DFT results

Calculations on a V_O[0] center (site 2 of 2) in tetragonal ScSi₂TaO₈ in I4̄ (24-atom cell, from the pure elements) with MACE-MPA-0 (machine-learned potential) yield a formation enthalpy of 5.76 eV.
With AM05, we obtain for the (110) face of L21 HfNi₂Ga (4.2 Å film) (remark: doubtful: it includes the strain energy of another functional's geometry) a surface energy γ of 2.07 J/m2.
Calculations on Nb4GeSe8 in C2/m with r2SCAN+rVV10 yield an avg. interlayer spacing of 13.36 angstrom.
With rev-vdW-DF2, we obtain for Pd substituting for Ru (8-fold site) in WRu5Si4 in P4/mmm (20% Pd) (remark: doubtful) a density of states within about 0.4 eV of the Fermi energy of 0.391 states/eV per atom.
With MS-B86bl, we obtain for the (100) surface of CaAuAl in P4/nmm (10.7 Å film) a workfunction of 3.54 eV.
Calculations on the (100) face of orthorhombic MgGaNO in Pca2₁ (11.2 Å film) with hybrid DFT (HSE06) yield a valence band maximum below the vacuum level of 5.67 eV.
Calculations on a neutral Cu vacancy in TiCuAl in I4mm (27-atom cell) with DFT (PBEsol) yield a density of states within about 0.4 eV of the Fermi energy of 0.762 states/eV per atom.
Calculations on the (100) surface of SrNbIr in P4/nmm (6.8 Å film) with DFT (r2SCAN) yield a density of states within about 0.2 eV of the Fermi energy of 1.307 states/eV per atom.
Calculations on a (100)-oriented film of Ni₂InSn₂ (about 9 Å thick ({100} on the underlying tetragonal axes), with Sb for the outermost Sn) with hybrid DFT (HSE06) yield a calculated electronic band gap of 0.00 eV.
With DFT (r2SCAN), we obtain for a Ga_Sb[0] center (site 3 of 5) in orthorhombic Ga₅Al₃Sb₈ in Amm2 (32-atom cell) an average outward breathing displacement of the defect's nearest neighbours of -0.149 angstrom and a maximum change in position of a host atom of 0.200 angstrom.
Calculations on the (110) face of tetragonal Zr₂TaFe in P4mm (8.8 Å film) with DFT (LDA) yield a calculated electronic band gap of 0.00 eV.
Calculations on tetragonal Cu₂In₃Ga in P4̄m2 with MS-B86bl yield a density of states within about 0.4 eV of the Fermi energy of 0.311 states/eV per atom.
With r2SCAN+D3(BJ), we obtain for a two-dimensional crystal of monoclinic Ga₄Se₃S in Cm (2 layers) (remark: doubtful) an electron effective mass m* of 0.33 m_0.
With DFT (r2SCAN), we obtain for a neutral H interstitial in K2NaCoN6O12 in Fm-3 (44-atom cell, from the pure elements) a formation enthalpy of 0.67 eV.
With SevenNet-l3i5 (machine-learned potential), we obtain for orthorhombic BaZnSn in Cmc2₁ a cell volume per atom of 32.5 Å³/atom. When BaZnSn (P63/mmc) is measured, the volume is 31.37 Å³/atom (diffraction).
Calculations on Hg2ZnS3 in Cmc21 with DFT (PBEsol) yield a ΔHf of -0.40 eV per atom.